Calculated properties

[rev-vdW-DF2] InGa2TeSe2 (Cm), sheet, 2 layers (remark: doubtful): ionization energy = 5.2 eV
[DFT (r2SCAN)] MoVSb4 (Cm), substitutional W impurity at the Mo site (W_Mo), 1 of 6 replaced: lattice parameter along the a axis = 10.05 Å, unit-cell edge length b = 3.628 Å, lattice parameter c = 8.102 Å, avg. dopant–NN distance (9 neighbors) = 2.872 Å, relative change in volume per atom = -0.024 %
[WC] Sc3InC (R-3m), B substituting for C, 1 in 7: D(E) averaged from about 0.4 eV below to about 0.4 eV above EF = 0.576 states/eV per atom
[DFT (r2SCAN)] TlKSe2 (I4/mcm), (1 0 0)-oriented surface, d_slab = 12.0 Å: ionization energy = 5.9 eV
[DFT (r2SCAN)] K4H2ClBr (P2/m), neutral H-site vacancy (V_H) (site 2 of 2), simulation box of 32 atoms: calculated largest Eg near the Fermi energy = 2.414 eV, calculated energy separation between the highest filled and lowest empty states = 1.045 eV
[PET-MAD-S 1.6 (machine-learned potential)] SrAgCu2Sb2 (P-3m1), (10-10) surface, 15.2 Å film: surface energy γ = 0.8 J/m²
[DFT (r2SCAN)] Al3Ga2RuSc3 (P-62m), (10-10)-oriented surface, d_slab = 17.2 Å: surface energy γ = 1.7 J/m²
[GW (G₀W₀@r2SCAN)] RhSi3As2 (P1) (remark: doubtful: the k-points may have missed a band edge, or a crossing of bands): calculated largest Eg near the Fermi energy = 1.046 eV, calculated energy separation between the highest filled and lowest empty states = 1.046 eV
[hybrid DFT (HSE06)] Ge2Si (P-3m1), substitutional Bi impurity at the Ge site (Bi_Ge) (site 1 of 4), 1 of 24 replaced: calculated largest Eg near the Fermi energy = 0.757 eV, calculated energy separation between the highest filled and lowest empty states = 0.000 eV
[DFT (r2SCAN)] V4SrO10 (P-1), substitutional Pt impurity at the vanadium site (Pt_V) (site 3 of 4), 1 of 8 replaced: lattice parameter along the a axis = 6.119 Å, unit-cell edge length b = 7.370 Å, lattice parameter c = 9.079 Å, avg. dopant–NN distance (5 neighbors) = 1.962 Å, relative change in volume per atom = 2.198 %
[DFT-PBEsol] CuMgP (P6_3mc), (10-10)-oriented surface, d_slab = 6.8 Å (remark: doubtful: the gap is so narrow that the bands may be crossed or inverted): calculated band gap = 0.1 eV
[PET-OMat-S+D3(BJ) (machine-learned potential)] InBiSb6Te12 (P1), substitutional Sn impurity at the Sb site (Sn_Sb) (site 4 of 6), 1 of 12 replaced: energy of substitution = -0.4 eV
[DFT-PBEsol] Ni3Sn7 (Im-3m), neutral Sn vacancy (7-fold site), 40-atom cell (remark: doubtful): D(E) averaged from about 0.4 eV below to about 0.4 eV above EF = 0.553 states/eV per atom
[HSEsol] IrGe4 (P3_121), substitutional Sc impurity at the Ir site (Sc_Ir), 16.7% Sc doping: D(E) averaged from about 0.4 eV below to about 0.4 eV above EF = 0.240 states/eV per atom
[HSE12] Al3InSb4 (Cm): calculated band gap = 1.8 eV
[MS0] PbSbO2I (P2_1/m), (0 1 0)-oriented surface, d_slab = 10.6 Å: calculated minimum direct energy gap = 2.672 eV; vs experiment: bulk PbSbO2I (alloy, I4/mmm): band gap 2.48 eV (UV/Vis diffuse reflectance)